{"formula": "hcp Hf", "sg": "P63/mmc", "xc": "RPBE", "volume [Å³ per atom]": 23.2, "lab value": "volume 22.35 Å³/atom (diffraction)"}
{"formula": "Ti3W3Al2C4", "sg": "P-3m1, #164", "case": "(10-10) plane strained biaxially by -1.5%", "xc": "PET-MAD-S 1.6 (machine-learned potential)", "volume [Å³ per atom]": 12.1}
{"formula": "ZrTa2W3C6", "sg": "Cm", "case": "-0.8% uniaxial strain along [010]", "xc": "PET-OMat-S (machine-learned potential)", "volume [Å³ per atom]": 11.1}
{"formula": "HfSnO4", "sg": "Cmmm", "case": "+1% biaxial strain in the (001) plane", "xc": "DFT-PBE", "volume [Å³ per atom]": 12.8}
{"formula": "ZrSnSe4", "sg": "P-4m2", "case": "at 2 GPa", "xc": "DFT-PBE", "volume [Å³ per atom]": 25.0}
{"formula": "L10 PtZn", "xc": "PET-OMAD-S (machine-learned potential)", "volume [Å³ per atom]": 13.9, "lab value": "volume 14.40 Å³/atom (diffraction)"}
{"formula": "BaSrHf2O6", "sg": "P4/mmm, #123", "xc": "PBE+D3(BJ)-ATM", "volume [Å³ per atom]": 14.4}
{"formula": "HgCdSeTe", "sg": "R3m, #160", "xc": "MACE-MPA-0 (machine-learned potential)", "volume [Å³ per atom]": 33.6}